Fe<sub>6</sub>Mn in C2/m, #12, +1% [010] uniaxial strain by GGA-PBEsol (remark: not the ground state; doubtful) => maximum first-shell bond length around iron 2.436 Å, mean lateral strain ε<sub>lat</sub> -0.243 %
C6H12N2O4Sn in C2/c by GGA-PBEsol (remark: doubtful) => hole effective mass (harmonic mean over directions) 4.489 m_0
Ti3W5 in Im-3m by MACE-MPA-0 (machine-learned potential) (remark: without LO-TO splitting) => top zone-centre optical mode 254 cm⁻¹
PdF2-type nickel difluoride, tetrahedral spin order by PBEsol+U => largest atomic spin magnetic moment 1.730 μB, ΔE with respect to the FM-start solution -14.41 meV per Ni atom [measured: NiF2 (P42/mnm): ordered moment 1.99 μB (for Ni, at a low temperature)]
HfSe2 in Pca21 by r²SCAN => elastic Debye temperature θ<sub>D</sub> 263.2 K
BaGeRhSr in R3m, #160 by optB88-vdW (remark: doubtful) => mean Fermi velocity ⟨v<sub>F</sub>⟩ 2.201 10⁵ m/s
BiCsInTl in R3m, #160, lattice fixed to that of CsLiTlBi by HSE => calculated direct gap E<sub>g</sub>,dir 0.386 eV
Y2PdAu3Ga4 in P-4m2 by HSE => formation energy from the elements -0.7 eV atom⁻¹